First-principles data

H$_{8}$PbSn [Amm2]
functional: r2SCAN
remark: doubtful: it includes the strain energy of another functional's geometry
E$_{form}$: 0.19 eV per atom

CrMoO$_{6}$ [Amm2], at 6 GPa
functional: r2SCAN
remark: doubtful
electron effective mass m*: 0.88 mₑ

gallium [Cmce], at 4 GPa
functional: PBE
unit cell dimension a: 4.466 angstrom
cell length b: 7.588 angstrom
lattice constant c: 4.472 angstrom
ρ$_{calc}$: 6.112 g/cm3
mean nearest-neighbour (NN) spacing: 2.474 angstrom
minimum distance from Ga to its nearest neighbors: 2.474 angstrom
experiment: Ga (Cmce): a = 4.523, b = 7.661, c = 4.524 Å (diffraction, on the paper's own axes); Ga (orthorhombic, Cmce) at ambient pressure: density 5.904 g/cm³

ReSSe [P$\bar{6}$m2]
functional: LDA
density of electronic states g(E) within roughly 0.4 eV on either side of the Fermi level: 0.702 states/eV per atom

NiAs-type chromium antimonide, +1% uniaxial strain along [11-20]
functional: PET-OMat-S (machine-learned potential)
volume: 20.6 Å³ per atom
experiment: unstrained CrSb (P63/mmc): volume 19.88 Å³/atom (diffraction)

BGaNP [P3m1]
functional: PBE0@PBE
calculated E$_{gap}$: 1.91 eV

HfIr$_{2}$ [Fd$\bar{3}$m]
functional: r2SCAN
volume: 16.6 Å³ per atom

C$_{2}$GeLi$_{3}$ [Imm2]
functional: PET-MAD-S 1.6 (machine-learned potential)
volume: 15.3 Å³ per atom